{"compound": "tetragonal WO3", "space_group": "P4/ncc", "method": "r2SCAN", "remark": "doubtful: the cell's symmetry or starting geometry may have kept it from a lower structure", "theoretical direct gap Eg,dir [eV]": 0.949, "experiment": "WO3 (P21/c): smallest direct gap 3.5 eV (direct optical gap, photoelectrochemical)"}
{"compound": "tetragonal CaTiO₃", "space_group": "I4/mcm", "system": "+1.5% axial strain in the [110] direction", "method": "evGW0@r2SCAN", "theoretical direct gap Eg,dir [eV]": 4.374, "experiment": "unstrained CaTiO3 (orthorhombic perovskite, Pnma): smallest direct gap 3.5 eV (Gamma-Gamma, approximate)"}
{"compound": "C5FeO5", "space_group": "C2/c", "method": "HISS", "theoretical direct gap Eg,dir [eV]": 5.472}
{"compound": "rhombohedral CaAsS₃", "space_group": "R3̄", "system": "lattice fixed to that of CaPS₃", "method": "HSE06+D3(BJ)", "theoretical direct gap Eg,dir [eV]": 3.115}
{"compound": "SiSe2", "space_group": "Ibam", "system": "-1.5% uniaxial strain along [100]", "method": "r2SCAN+D3(BJ)", "remark": "doubtful: it relaxed to a cell whose proportions differ from the given one's by over 8%", "theoretical direct gap Eg,dir [eV]": 2.324}
{"compound": "BaLaAlO4", "space_group": "I4mm", "method": "ωB97X", "theoretical direct gap Eg,dir [eV]": 9.386}
{"compound": "NaMg3CdP3", "space_group": "Pmm2", "method": "PBEsol", "theoretical direct gap Eg,dir [eV]": 1.081}
{"compound": "rhombohedral HgPb₄S₅", "space_group": "R3̄m", "method": "r2SCANh", "theoretical direct gap Eg,dir [eV]": 1.196}
{"compound": "C2H8CdI2N4S2", "space_group": "P21/c", "method": "SG4", "theoretical direct gap Eg,dir [eV]": 3.317, "experiment": "optical gap 3.83 eV (ultraviolet cut-off of the transmission spectrum)"}
{"compound": "monoclinic La₂Hf₂O₇", "space_group": "C2/m", "method": "evGW0@r2SCAN", "theoretical direct gap Eg,dir [eV]": 6.266}
{"compound": "trigonal In₂ZrCl₆", "space_group": "P3̄1m", "system": "P = 3 GPa", "method": "LDA", "theoretical direct gap Eg,dir [eV]": 1.630}
{"compound": "monoclinic C₂₀H₈Se₂", "space_group": "P2₁/c", "method": "HSE06+D3", "theoretical direct gap Eg,dir [eV]": 2.573, "reciprocal of the direction-averaged inverse hole effective mass [m_0]": 3.392}
{"compound": "monoclinic C₁₄H₈Se₂", "space_group": "P2₁/c", "system": "(100) biaxial strain, ε = +2%", "method": "TASK", "theoretical direct gap Eg,dir [eV]": 2.896}
{"compound": "rhombohedral Zn₃InAlSe₆", "space_group": "R3", "system": "(0001) biaxial strain, ε = +1.5%", "method": "r2SCAN", "theoretical direct gap Eg,dir [eV]": 1.748}
{"compound": "trigonal NaInHfF₆", "space_group": "P312", "system": "(101̄0) biaxial strain, ε = +1%", "method": "LC-ωPBE", "theoretical direct gap Eg,dir [eV]": 10.60}
{"compound": "triclinic C₉H₅N", "space_group": "P1̄", "system": "+3% biaxial strain in (010), no Poisson relaxation", "method": "HSE06+D3(BJ)", "theoretical direct gap Eg,dir [eV]": 3.922, "reciprocal of the direction-averaged inverse hole effective mass [m_0]": 3.419}
{"compound": "monoclinic PbCd₃S₄", "space_group": "Pm", "system": "(001) biaxial strain, ε = +2.25%", "method": "HSE06", "theoretical direct gap Eg,dir [eV]": 2.540, "reciprocal of the direction-averaged inverse hole effective mass [m_0]": 0.794, "strain energy per atom [meV per atom]": 4.896, "direction-averaged in-plane stress σip (positive for tension) [GPa]": 1.354}
{"compound": "orthorhombic Y₃NbO₇", "space_group": "Cmcm", "system": "(001) biaxial strain, ε = +2.4%", "method": "GW (G0W0@r2SCAN)", "theoretical direct gap Eg,dir [eV]": 4.967}
{"compound": "monoclinic HgN₂", "space_group": "C2/m", "method": "HSE06", "theoretical direct gap Eg,dir [eV]": 1.780}
{"compound": "rhombohedral Ga₂SeS", "space_group": "R3m", "system": "(0001) biaxial strain, ε = +2%", "method": "HSE06@PBE", "theoretical direct gap Eg,dir [eV]": 1.570}
{"compound": "Cs3AgH4", "space_group": "Imm2", "method": "PBEsol", "theoretical direct gap Eg,dir [eV]": 2.110}
{"compound": "orthorhombic TeO₂", "space_group": "Ima2", "method": "HSE06", "theoretical direct gap Eg,dir [eV]": 4.010, "experiment": "TeO2 (alpha-TeO2 (paratellurite), P41212): smallest direct gap 3.79 eV (powder, diffuse reflectance spectroscopy)"}
{"compound": "monoclinic Mg₆Te₅Se", "space_group": "C2/m", "system": "-2.4% axial strain in the [010] direction", "method": "LAK", "theoretical direct gap Eg,dir [eV]": 1.175}
{"compound": "monoclinic Hf₅S₂Se₈", "space_group": "C2/m", "method": "HSE06", "theoretical direct gap Eg,dir [eV]": 1.277}